First-principles data

compound	space group	system	method	remark	result	observed
(001) Y₆CrGe₂S₁₄ surface	P1, triclinic	-	band alignment (HSE06, as a correction to r2SCAN+rVV10)	-	HSE06 limiting barrier height for carriers from GaAs -0.02 eV; VBO for holes coming from GaAs (HSE06, most stable face) -0.02 eV; conduction-band discontinuity with respect to GaAs (HSE06 hybrid functional, lowest-energy surface) 0.27 eV	-
cubic perovskite BaNpO₃	-	-	the free ion's multiplets	-	free-ion μ_eff of the f ion at room temperature 3.8 μB	-
niobium molybdenum aluminum carbide (Nb₂Mo₂AlC₃)	P6₃/mmc, hexagonal	interstitial P atom	DFT-r2SCAN	-	change in cell volume induced by one extra phosphorus atom 10.5 Å3; change in total cell magnetisation on addition of one phosphorus atom 0.00 μB	-
TaW3B4	Pmm2	-	DFT-PBEsol	-	mass per unit volume 15.40 g cm⁻³; energy above the convex hull of competing phases 10 meV per atom; electronic DOS g(E_F) 0.32 per eV per atom	-
BaZnO2	P3121	-	DFT-HSE06	-	calculated band gap E_g 3.94 eV	-
PbPo	Fm-3m	-	r2SCAN+rVV10	-	minimum anti-site pair energy 2.02 eV	-
silver cadmium indium sulfide (AgCd₂InS₄)	Pmn2₁, orthorhombic	-	a search for surface states (r2SCAN)	-	calculated total in-gap energy width of surface states 0.07 eV; calculated extent of occupied surface states into the band gap 0.07 eV; calculated in-gap extent of unoccupied surface states below the bulk CBM 0.00 eV	-
lithium niobium oxide (LiNb₂O₅)	Cmmm, orthorhombic	-	DFT-HSE06	-	mass per unit volume 4.50 g cm⁻³; energy above the convex hull of competing phases 98 meV per atom	-
(0001) Ti₂ZnN MAX phase surface	-	-	RPBE	-	E_ads(N) from RPBE -2.22 eV	-
palladium indium arsenide (Pd₅InAs)	P4/mmm, tetragonal	(100) slab	DFT-r2SCAN	-	surface energy 1.38 J m-2	-
terbium gallium oxide (Tb₃GaO₆)	Cmc2₁, orthorhombic	-	DFT-HSE06	-	volume per atom 13.4 Å^3/atom	volume = 13.64 Å³/atom (diffraction)
Ga3AlP4	P-43m	Si on P's site	the study of a defect (r2SCAN, against HSE06's band edges)	-	E_f(defect) at E_F = (E_V + E_C)/2 for the most favorable chemical potentials 0.71 eV	-
scandium iron silicide (Sc₂Fe₃Si)	P6₃/mmc, hexagonal	(101̄0) slab	DFT-r2SCAN	-	WF 3.69 eV	-
Ba2CuSn3	Fmmm	(012) surface	DFT-r2SCAN	-	surface energy 0.60 J m-2	-
TlI-type tin monosulfide	-	-	r2SCAN+rVV10	-	heat of formation -0.51 eV/atom	SnS (Pnma): formation enthalpy = -100 kJ/mol (298 K)
tungsten molybdenum silicide (W₂Mo₃Si₃)	Ibam, orthorhombic	-	DFT-r2SCAN	-	elastic shear modulus 135 GPa; modulus of elasticity 346 GPa	-
europium manganese oxide (EuMn₂O₅)	Pbam, orthorhombic	(100) slab	DFT-r2SCAN	-	WF 4.55 eV	-
TiNbAs	Pnma	-	DFT-r2SCAN	-	mass per unit volume 7.15 g cm⁻³; energy above the convex hull of competing phases -12 meV per atom; atomisation energy per atom 5.46 eV/atom; electronic DOS g(E_F) 0.49 per eV per atom	-
Ba24FeZr5O36	P1	(011) surface	DFT-r2SCAN	-	surface energy 0.66 J m-2	-
intermetallic Rh₆CuIn₃Ga₂	Cmmm, orthorhombic	-	DFT-r2SCAN	-	elastic shear modulus 72 GPa; modulus of elasticity 191 GPa	-
scandium niobium oxide (Sc₁₁Nb₃O₂₄)	P1, triclinic	-	DFT-r2SCAN	-	heat of formation -3.61 eV/atom	-
α-cadmium chromate	-	-	DFT-r2SCAN	-	volume per atom 14.3 Å^3/atom	volume = 14.29 Å³/atom (diffraction)
CaAl2Si2-type BaCd2As2	P-3m1	-	HSE06 with spin-orbit coupling where it matters, averaged at 300 K, over all directions	-	average effective mass of holes with the HSE06 hybrid functional 0.33 m_e	-
GeNbTe₆	C2/m, monoclinic	-	r2SCAN+rVV10	-	exfoliation energy normalised by in-plane area 22.4 meV/Å^2	-
SiSeS	P21/c	Ni on Si's site	r2SCAN+rVV10, against HSE06's band edges	-	donor ionization energy 2.94 eV; E_A − E_V 1.32 eV; deepest defect transition level, from the nearer of the VBM and CBM 1.32 eV	-
cesium ruthenate (Cs₂RuO₄)	Pnma, orthorhombic	-	DFT-r2SCAN	-	volume per atom 22.6 Å^3/atom	-
vanadium (V)	C2/m, monoclinic	without spin polarization	DFT-r2SCAN	-	mass per unit volume 2.19 g cm⁻³; atomisation energy per atom 3.69 eV/atom; electronic DOS g(E_F) 1.157 per eV per atom	V (cubic, Im-3m): density = 6 g/cm³; V (phase not stated): cohesive energy = 515 kJ/mol (standard atomization enthalpy)
(111) intermetallic FeGaAl surface	Pmmm, orthorhombic	-	DFT-r2SCAN	-	WF 4.65 eV	-
TmAl	Cmcm	neutral Al vacancy	r2SCAN+rVV10	4f moments left out	vacancy-induced change in total magnetic moment -0.18 μB	-
Zn₈TeSe₇	F4̄3m, cubic	-	DFT-HSE06	-	bandgap calculated with spin–orbit coupling (SOC) 1.87 eV; mass per unit volume 5.23 g cm⁻³; energy above the convex hull of competing phases 13 meV per atom	-
zinc-blende gallium phosphide	-	-	DFT-r2SCAN	-	mass per unit volume 4.13 g cm⁻³; energy above the convex hull of competing phases -459 meV per atom; atomisation energy per atom 3.64 eV/atom	density = 4.138 g/cm³ (zinc blende), cohesive energy = 3.56 eV per atom
calcium cobalt oxide (Ca₃Co₂O₇)	Cmc2₁, orthorhombic	-	DFT-r2SCAN	-	mass per unit volume 4.49 g cm⁻³; energy above the convex hull of competing phases 45 meV per atom; atomisation energy per atom 5.15 eV/atom	-